Computed values

DFT (r2SCAN) gives the (100) monoclinic SrCaFeNbO6 surface [C2/c] a surface energy of 2.06 J/m2.
r2SCAN+U gives orthorhombic Mn2BO4 [Pnma] (remark: the magnetic order is undecided) a largest atomic moment of 4.23 μB, a magnetisation of 0.00 T and a lead of parallel spins over the best other order of -0.8 meV per magnetic atom.
Measurements on AgScO2 (R-3m) find an optical gap of 3.8 eV (powder, diffuse reflectance). hybrid DFT (HSE06) gives delafossite AgScO2 [R-3m] a calculated least direct gap of 4.16 eV and a calculated band gap with spin-orbit coupling of 3.50 eV.
DFT (r2SCAN) gives Fe4Rh3Ir9 [P4/mmm] a density of 17.14 g/cm³, an energy above competing phases of 27 meV/atom, a cohesive energy of 6.29 eV/atom and a states at Fermi level of 0.81 per eV per atom.
r2SCAN+rVV10 gives V3PdSb3 [P-1] a volume of 19.1 Å³/atom.
r2SCAN+rVV10 gives orthorhombic Au2HgIn [Pmmn] a formation energy of -0.13 eV/atom.
Measurements on FeB (Pnma) find a bulk modulus of 248 GPa (powder, X-ray diffraction in a diamond anvil cell to 24 GPa). DFT (r2SCAN) predicts that beta-FeB [Pnma] has a bulk modulus of 238 GPa.
r2SCAN+rVV10 predicts that Ca3Bi2O [Cmcm] has a shear modulus of 25.9 GPa and a Young's modulus of 65 GPa.
DFT (r2SCAN) predicts that Heusler Ru2MnGa has a density of 10.26 g/cm³, an energy above competing phases of -73 meV/atom, a cohesive energy of 5.00 eV/atom and a states at Fermi level of 0.43 per eV per atom.
r2SCAN+U gives monoclinic Fe3RhO6 [Cm] a volume of 11.2 Å³/atom.
DFT (r2SCAN) predicts that orthorhombic Au3BeAl5 [Imm2] has a formation energy of -0.37 eV/atom.
DFT (r2SCAN) gives orthorhombic TiCrSi2 [Immm] a formation energy of -0.49 eV/atom.
DFT (r2SCAN) predicts that monoclinic ZnBe3Mo4N8 [Pm] has a density of 6.62 g/cm³, an energy above competing phases of 35 meV/atom and a cohesive energy of 5.37 eV/atom.
DFT (r2SCAN) predicts that HfMo2O5 [P21/c] has a formation energy of -2.50 eV/atom.
r2SCAN+U predicts that tetragonal V2MoO4 [P4_122] has a lead of the best altermagnetic order over the best other of -12.5 meV per magnetic atom.
DFT (r2SCAN) gives PrCd3 [Fm-3m] (remark: 4f moments left out) a net magnetic moment of 0.00 μB/atom.